First-principles data

formula, space group, case, method, remark, calculated Eg [eV], expt.
PbSnSSe, Amm2, at 4 GPa, r2SCAN, -, 0.65, -
CoNi2Cu3, Pmmm, -, SCAN, -, 0.00, -
CdPbSSe, R3m, "biaxial ε∥ = +1.6%, (0001) plane", PBE, -, 0.70, -
HfPtS4, P2/m, -, LDA, -, 0.54, -
IrAl2, Fm-3m, -, MS2, -, 0.00, -
Cs2SnBrClI4, I4mm, -, LDA, doubtful: the gap is so narrow that the bands may be crossed or inverted, 0.03, -
Li3BiS3, R3c, -, HSE03, -, 3.23, -
MgY2O4, I4/mmm, -, HSE06, -, 4.60, -
CaMnSi, P4/nmm, -, LDA, -, 0.00, -
matlockite (PbFCl), P4/nmm, +3% biaxial strain in the (001) plane, GW (G0W0 from PBE), -, 4.78, "unstrained PbFCl (P4/nmm): optical gap 4.59 eV (single crystal, transmission edge)"
beta-quartz SiO2, -, "biaxial ε∥ = +1.6%, (0001) plane", GW (G0W0 from PBEsol), -, 8.63, unstrained SiO2 (amorphous): band gap 8.9 eV (approximate)
KBiZr2O6, Pmm2, at 2.5 GPa, HSE06@PBE, -, 4.85, -
Mn3Sn, I4/mmm, -, MS2, -, 0.00, "Mn3Sn (P63/mmc): band gap 0 eV (a metal, no gap)"
GaAlS3, R-3, -, PBE, -, 1.34, -
Ca2ZnGe3H2, Pm, "biaxial ε∥ = +1.6%, (100) plane", PBE, -, 0.00, -
sibirskite (CaHBO3), -, -, HSE06@PBE, -, 6.67, -